Calculated properties

Q: What does optB88-vdW give for InGaN2 (R-3m) (at p = 16 GPa)?
A: The atomic volume is 10.8 A^3/atom.

Task: estimate the rev-vdW-DF2 result for litharge (PbO) (+2.25% isotropic strain within the (001) plane).
Answer: cell length a 4.123 Å, c 4.854 Å, D_calc 8.982 g cm⁻³, average distance from each atom to its closest neighbor 2.362 Å, minimum first-shell coordination distance d_min of Pb 2.362 Å and largest Pb–ligand distance in the first coordination shell 2.362 Å
In experiments on unstrained PbO (PbO type, P4/nmm), a = 3.97, c = 5 Å. In experiments on unstrained PbO (red, tetragonal, P4/nmm), the density is 9.27 g/cm³ (high purity, occluded air removed in vacuo).

Task: estimate the MACE-MPA-0 (machine-learned potential) result for Lu2NiSiS6 (P4/mmm).
Answer: enthalpy of formation -0.76 eV atom⁻¹

Task: estimate the GGA-PBEsol result for natisite-type Li2TiGeO5 (at p = 15 GPa).
Answer: computed band gap 3.75 eV

Task: estimate the GGA-PBEsol result for Si5C3 (Cm) (-0.8% isotropic strain within the (001) plane).
Answer: atomic volume 12.4 A^3/atom

Q: What does PET-OMat-S (machine-learned potential) give for Cr4GaSiC2 (P-6m2) (remark: without LO-TO splitting)?
A: The maximum zone-center phonon frequency (no LO-TO splitting) is 655 cm-1.

Q: What does PET-MAD-S 1.6 (machine-learned potential) give for CsPbBr2Cl (P4/mmm) (-2% isotropic strain within the (110) plane) (remark: without LO-TO splitting)?
A: The maximum zone-center phonon frequency (no LO-TO splitting) is 162 cm-1.

Q: What does Tersoff (force field) give for GeSi5 (Pmma) (at p = 4.5 GPa)?
A: The atomic volume is 19.6 A^3/atom.

Task: estimate the GGA-PBE result for Ge2N2O (Cmc21) (+1.2% isotropic strain within the (100) plane).
Answer: cell length a 9.410 Å, b-axis length 5.920 Å, c 5.255 Å, D_calc 4.295 g cm⁻³, average distance from each atom to its closest neighbor 1.819 Å and minimum first-shell coordination distance d_min of O 1.793 Å
In the lab, Ge2N2O (Cmc21) shows a = 9.312, b = 5.755, c = 5.105 Å (time-of-flight neutron diffraction, on the paper's own axes).

Task: estimate the GGA-PBEsol result for zircon ThGeO4 (uniaxial strain ∥ [100]: -3%).
Answer: atomic volume 14.0 A^3/atom
Measurements on unstrained ThGeO4 (I41/amd) find a volume of 14.24 Å³/atom (diffraction).

Task: estimate the GGA-PBEsol result for YInAlN3 (C2/m).
Answer: orientationally averaged effective hole mass (harmonic average) 0.600 m_e

Q: What does GGA-PBEsol give for ScAlO3 (R3)?
A: The orientationally averaged effective hole mass (harmonic average) is 1.232 m_e.